Calculated properties

Ti2NbSi2 in #127, +3% [110] uniaxial strain, lateral dimensions fixed | HSE | calculated band gap: 0.00 eV
CdGaSbTe in #160, lattice parameters set to HgGaSbTe values | rev-vdW-DF2 | calculated band gap: 0.00 eV
ThCr2Si2-type BaRh2As2 in I4/mmm | TM | calculated band gap: 0.00 eV
ordered In0.2Ga0.6Al0.2Sb in #160, -1% biaxial strain parallel to (0001) | optB88-vdW | calculated band gap: 0.00 eV
half-Heusler lithium zinc nitride, +1% [111] uniaxial strain | HSE06@PBE | calculated band gap: 1.88 eV; vs experiment: unstrained LiZnN (F-43m): band gap 1.98 eV (photoacoustic spectroscopy)
molybdenum dinitride in #194, +1.2% [11-20] uniaxial strain | DD-RSH-CAM | calculated band gap: 1.36 eV
Cs2KAg3C6 in C2/m | mBEEF | calculated band gap: 2.84 eV
ordered ScAl0.75Ga0.25O3 in #2 | HSE | calculated band gap: 6.67 eV
MgHfNi2 in #65 | HSE | calculated band gap: 0.00 eV
ScGeSe3 in #36, -0.5% biaxial strain parallel to (010) | HSE | calculated band gap: 0.00 eV
barium metaniobate in #12, -1.6% [001] uniaxial strain | HISS+SOC | calculated band gap: 5.82 eV; vs experiment: unstrained BaNb2O6 (C2221): band gap 3.77 eV (powder, diffuse reflectance)
Mg5HgO6 in #12 | HSE | calculated band gap: 3.06 eV
La2Si2Te in #166 | GGA-PBEsol | calculated band gap: 0.00 eV
HfNbCSi in #31 | HSE | calculated band gap: 0.00 eV
InGa4Sb5 in Imm2 | HSE | calculated band gap: 0.55 eV
γ-germanium nitride, -1.5% [111] uniaxial strain | DFT-LDA | calculated band gap: 1.91 eV
Cd3Sn2Se4Te in R3m, on the lattice of Pb3Sn2Se4Te | HSE | calculated band gap: 0.75 eV
Sc3Ru2Pt in P4/mmm | GGA-PBEsol | calculated band gap: 0.00 eV
Ag2Zn2AlGaTe6 in P1, at 3 GPa | PBEsol+D3(BJ) | calculated band gap: 0.38 eV
SrSnF6 in #166 | HSE | calculated band gap: 7.30 eV
chalcopyrite CuBS2, +3% (110) biaxial strain, out-of-plane dimension fixed | GGA-PBEsol | calculated band gap: 1.75 eV; vs experiment: unstrained CuBS2 (I-42d): band gap 3.61 eV (powder, UV-Vis diffuse reflectance)
ordered AlAs0.75Sb0.25 in #25, -0.5% biaxial strain parallel to (001) | HSE | calculated band gap: 1.45 eV
Ag3AsS2Te2 in C2, on the lattice of Ag3SbS2Te2 | HSE | calculated band gap: 0.66 eV
ordered LiBa0.5Sr0.5Sb in #164, lattice parameters set to Li2BaCaSb2 values | GGA-PBEsol | calculated band gap: 0.16 eV